Calculated properties

- In₂N₄ScY (space group I4/mmm): DFT-PBEsol (remark: without LO-TO splitting) highest phonon wavenumber at q = 0 (without LO–TO splitting) 482 cm^-1
- ordered MoS₀.₂₅Te₁.₇₅ (space group P3m1), -3% uniaxial strain along [0001], other dimensions held: r²SCAN+rVV10 (remark: without LO-TO splitting) highest phonon wavenumber at q = 0 (without LO–TO splitting) 377 cm^-1
- AuLa₂Rh (space group Amm2): DFT-PBEsol (remark: without LO-TO splitting) highest phonon wavenumber at q = 0 (without LO–TO splitting) 143 cm^-1
- Mg₃PdZn₂ (space group P4/mmm): PET-MAD-S 1.6 (machine-learned potential) (remark: without LO-TO splitting) highest phonon wavenumber at q = 0 (without LO–TO splitting) 289 cm^-1
- HfPtNi2 (space group P4/mmm): SevenNet-0 (machine-learned potential) (remark: without LO-TO splitting) highest phonon wavenumber at q = 0 (without LO–TO splitting) 202 cm^-1
- AgAlO₂ (space group Pna2₁), +4.5% uniaxial strain along [001], other dimensions held: DFT-r2SCAN (remark: without LO-TO splitting) highest phonon wavenumber at q = 0 (without LO–TO splitting) 820 cm^-1 [observed: unstrained AgAlO2 (3-layer polytype, R-3m): highest zone-centre phonon 711 cm⁻¹ (powder, Raman)]
- SrCaAg2Ga2 (space group P-3m1): optPBE-vdW (remark: without LO-TO splitting) highest phonon wavenumber at q = 0 (without LO–TO splitting) 177 cm^-1
- LiSrCuF6 (space group P312), +1.5% uniaxial strain along [1-100]: DFT-r2SCAN (remark: without LO-TO splitting) highest phonon wavenumber at q = 0 (without LO–TO splitting) 518 cm^-1
- Cu₅Sr (space group F-43m): DFT-r2SCAN (remark: without LO-TO splitting) highest phonon wavenumber at q = 0 (without LO–TO splitting) 253 cm^-1
- MgO₃Sn (space group Pnma): SevenNet-l3i5 (machine-learned potential) (remark: without LO-TO splitting) highest phonon wavenumber at q = 0 (without LO–TO splitting) 669 cm^-1
- Sc3Ru2Al (space group P4/mmm): DFT-PBEsol (remark: without LO-TO splitting) highest phonon wavenumber at q = 0 (without LO–TO splitting) 329 cm^-1
- InIrRhTi (space group I-4m2): DFT-PBEsol (remark: without LO-TO splitting) highest phonon wavenumber at q = 0 (without LO–TO splitting) 241 cm^-1